* SiO$_2$ (P1), gallium on the silicon site (site 4 of 4), on 1 of 8 sublattice sites: DFT (PBE) calculated widest gap near the Fermi level 5.158 eV, calculated gap between filled and empty levels 0.000 eV [experiment: undoped SiO2 (quartz, P3121): band gap 9.0 eV (approximate)]
* LiGe$_2$N$_3$ (Cmc2$_1$), carbon on the nitrogen site (4-fold site), on 1 of 18 sublattice sites: HSE06@PBE (remark: doubtful) calculated widest gap near the Fermi level 2.014 eV [experiment: undoped LiGe2N3 (Cmc21): band gap 3.9 eV (powder, diffuse reflectance)]